First-principles data

[r2SCAN] CoPS (space group P21/c), no spin: V/N = 13.4 Å³ per atom
[r²SCAN+U+rVV10] Rb2Mn(SO4)F3 (space group P21/c): V/N = 15.8 Å³ per atom; vs expt.: volume 16.07 Å³/atom (diffraction)
[r2SCAN] Pd(BF₄)F₃ (space group P2/c): V/N = 14.1 Å³ per atom
[PBE] Ba₂SeS (space group R3̄m): V/N = 35.0 Å³ per atom
[r2SCAN] Ca5PtCd2 (space group Fmmm): V/N = 29.9 Å³ per atom
[r²SCAN+rVV10] Rb₅Fe₂O₃Br₅ (space group R3̄m): V/N = 30.2 Å³ per atom
[r2SCAN] NaLiB₂O₃F₂ (space group R32): V/N = 9.0 Å³ per atom
[r2SCAN] LaGdCo₂O₆ (space group Pmn2₁): V/N = 10.9 Å³ per atom
[r2SCAN] 1212-type TlSr₂YCu₂O₇: V/N = 13.2 Å³ per atom
[r2SCAN] potassium vanadium trifluoride (KVF₃) (space group P6₃/mmc): V/N = 15.8 Å³ per atom; vs expt.: KVF3 (Pm-3m): volume 14.10 Å³/atom (diffraction)
[r2SCAN] NbMn₄Al₈ (space group I4/mmm): V/N = 14.6 Å³ per atom
[r2SCAN] TbOsGa3 (space group Pm-3m): V/N = 17.4 Å³ per atom; vs expt.: volume 17.54 Å³/atom (diffraction)
[PBE] LiYPd₂ (space group Fm3̄m): V/N = 18.5 Å³ per atom
[HSE06] beta′-lithium nickel phosphate: V/N = 9.6 Å³ per atom; vs expt.: LiNiPO4 (Pnma): volume 9.81 Å³/atom (diffraction)
[PBE] rock-salt EuTe (space group Fm-3m): V/N = 34.9 Å³ per atom; vs expt.: volume 35.68 Å³/atom (diffraction)
[r²SCAN+U] KCo₂F₆ (space group F4̄3m): V/N = 13.6 Å³ per atom